DFT results

compound  symmetry  case  method  result  observed
Heusler FeCo2Ge  Fm-3m  Ni substituting for Co, 1 in 16  PBE  unit cell dimension a 5.736 Å; average distance from the impurity site to the 8 nearest atoms 2.474 Å; per-atom volume change ΔV/V_0 -0.070 %  -
CaCu5-type LaCu5  No. 191  Hf substituting for La, 16.7% Hf doping  r2SCAN  unit cell dimension a 5.081 Å; unit cell dimension c 4.073 Å; average distance from the impurity site to the 18 nearest atoms 3.067 Å; per-atom volume change ΔV/V_0 -2.533 %  -
Ga4Se3S  P3m1  under -2.4% of biaxial strain in the (0001) plane  PBE+D3(BJ)  unit cell dimension a 3.639 Å; unit cell dimension c 15.95 Å  -
HfTa3C4  R-3m  N substituting for C (next to 2 Hf and 4 Ta), under +3% of biaxial strain in the (111) plane, 1 in 16  PBE  unit cell dimension a 6.574 Å; unit cell dimension c 7.656 Å; average distance from the impurity site to the 6 nearest atoms 2.344 Å; per-atom volume change ΔV/V_0 -0.061 %  -
MoCo2B4  No. 71  -  PBE  unit cell dimension a 3.024 Å; lattice constant b 3.068 Å; unit cell dimension c 12.45 Å; ρ_calc 7.394 g/cm^3; average nearest-neighbor distance 1.938 Å; min. internuclear distance 1.789 Å  a = 3.018, b = 3.079, c = 12.57 Å (diffraction, on the paper's own axes)
MgMnTe2  P-4m2  -  PBE  unit cell dimension a 4.520 Å; unit cell dimension c 6.393 Å  -
RhCo  P-6m2  -  PBEsol  unit cell dimension a 2.618 Å; unit cell dimension c 4.135 Å; ρ_calc 10.95 g/cm^3; average nearest-neighbor distance 2.561 Å; min. internuclear distance 2.561 Å  -
SiSSe  No. 1  -  PBEsol  unit cell dimension a 5.912 Å; lattice constant b 6.009 Å; unit cell dimension c 8.012 Å; ρ_calc 3.262 g/cm^3; average nearest-neighbor distance 2.193 Å; avg. distance from Si to its 4 NNs 2.217 Å  SiSSe (phase not stated): density = 2.63 g/cm³ (orthorhombic, shock-synthesised)
ScInSi2O7  C2  -  PBE  unit cell dimension a 6.649 Å; lattice constant b 8.673 Å; unit cell dimension c 4.751 Å  -
PdNiSi2  No. 31  -  PBE  unit cell dimension a 3.409 Å; lattice constant b 5.436 Å; unit cell dimension c 5.921 Å; ρ_calc 6.698 g/cm^3; average nearest-neighbor distance 2.357 Å; min. internuclear distance 2.356 Å  -
strontium digallide  No. 191  -  PBEsol  unit cell dimension a 4.291 Å; unit cell dimension c 4.712 Å  a = 4.345 Å (AlB2 type)
CsHg2  No. 227  Sn substituting for Hg, 25% Sn doping  r2SCAN  unit cell dimension a 9.479 Å; average distance from the impurity site to the 6 nearest atoms 3.208 Å; per-atom volume change ΔV/V_0 -2.827 %  -